Crystal  Symmetry  Case  Theory  Remark  Result  measured
lanthanum mercury nitride (La3HgN)  No. 221  external pressure of 1 GPa  PBE+D3  -  lowest zone-centre optic mode frequency (negative when imaginary) 41.49 cm-1  -
barium magnesium arsenide (BaMg2As2)  No. 164  with the lattice vectors of BaMg2P2  HSE06  -  calculated E_gap 1.61 eV  -
orthorhombic ZnGeN2  -  -  mBJ  -  calculated E_gap 3.07 eV  band gap = 3.4 eV (beta-NaFeO2-type orthorhombic, powder, UV-vis diffuse reflectance)
ordered PbHf0.5Ti0.5O3  No. 38  -  PBE  -  hole effective mass (harmonic mean over directions) 0.552 m₀  -
CuAu-ordered Ga0.5Al0.5N  No. 115  -  PBEsol  without LO-TO splitting  ω_max(Γ) 687 cm-1  -
silver copper oxide (AgCu3O2)  No. 64  biaxial ε∥ = +2%, (001) plane  PBE0  -  calculated E_gap 2.63 eV  -
RbAu4In6 intermetallic  No. 187  -  vdW-DF  -  density of states within about 0.4 eV of the Fermi energy 0.340 states/eV per atom  -
FeSi-type RuSi  P213  -  PBE  -  ΔHf -0.61 eV/atom  RuSi (phase not stated): formation enthalpy = -67 kJ/mol (298 K)
ordered HgS0.25Te0.75  No. 115  -  PBE  without LO-TO splitting  ω_max(Γ) 196 cm-1  -
TiSnSSe3  -  sheet  PBEsol  -  a 3.551 Å; unit-cell parameter b 6.481 Å; average nearest-neighbor distance 2.528 Å; thickness t measured between outermost atomic centres 3.144 Å  -
As2Sb2S3Te3  Cm  -  PBEsol  -  density 5.571 g/cm^3; average nearest-neighbor distance 2.626 Å; a 19.42 Å; unit-cell parameter b 3.951 Å; unit-cell parameter c 6.839 Å; interaxial angle β in the conventional cell 97.61 deg  -
ordered Hf0.25Zr0.25Ti0.5Se2  No. 21  biaxial ε∥ = -1.5%, (010) plane  PET-OMat-S+D3(BJ) (machine-learned potential)  -  strain energy per atom 7.022 meV/atom; mean in-plane normal stress in the tension-positive convention -3.342 GPa  -
magnesium indium aluminum oxide (MgInAlO4)  No. 74  biaxial ε∥ = -2.25%, (001) plane  r2SCAN  -  V/N 10.9 Å³ per atom  -
cobalt platinum nickel silicide (CoPt3Ni4Si8)  No. 6  -  LDA  -  density of states within about 0.4 eV of the Fermi energy 0.277 states/eV per atom  -
VFeC  P3m1  +1.6% uniaxial strain along [0001], other dimensions held  PBEsol  doubtful  net magnetic moment μ 0.39 μB per atom  -
iron nickel selenide (FeNiSe2)  No. 164  -  PBEsol  -  a 3.594 Å; unit-cell parameter c 5.117 Å; density 7.907 g/cm^3; average nearest-neighbor distance 2.420 Å  -
Y2RhZn intermetallic  No. 123  biaxial ε∥ = +3%, (001) plane  MACE-MPA-0 (machine-learned potential)  -  V/N 22.3 Å³ per atom  -
HfSeTe  -  sheet  r2SCAN  -  electron affinity (EA) 4.71 eV  -
Pd2TeSe  P-6m2  at 2 GPa  PBEsol  -  a 4.245 Å; unit-cell parameter c 17.48 Å; density 7.658 g/cm^3; average nearest-neighbor distance 2.499 Å; smallest first-neighbour distance of tellurium 2.451 Å; first-shell Te bond distance (max.) 2.582 Å  -
La3FeAl2O9  P4/mmm  -  PBEsol  -  net magnetic moment μ 0.15 μB per atom  -
ReO3-type WO3  -  biaxial ε∥ = +2%, (110) plane  PBEsol  -  strain energy per atom 14.30 meV/atom; mean in-plane normal stress in the tension-positive convention 8.341 GPa  -
w-BN  -  +1.5% (0001) biaxial strain, out-of-plane dimension fixed  PBE  -  hole effective mass (harmonic mean over directions) 0.702 m₀; strain energy per atom 8.330 meV/atom; mean in-plane normal stress in the tension-positive convention 14.64 GPa  -
Ta3SiGe4  No. 215  -  r2SCAN  -  density of states within about 0.2 eV of the Fermi energy 0.686 states/eV per atom  -
alpha-Sn  No. 227  biaxial ε∥ = -0.5%, (111) plane  LDA  -  calculated E_gap 0.00 eV  unstrained Sn (α, Fd-3m): band gap = 0.0 eV (0 K)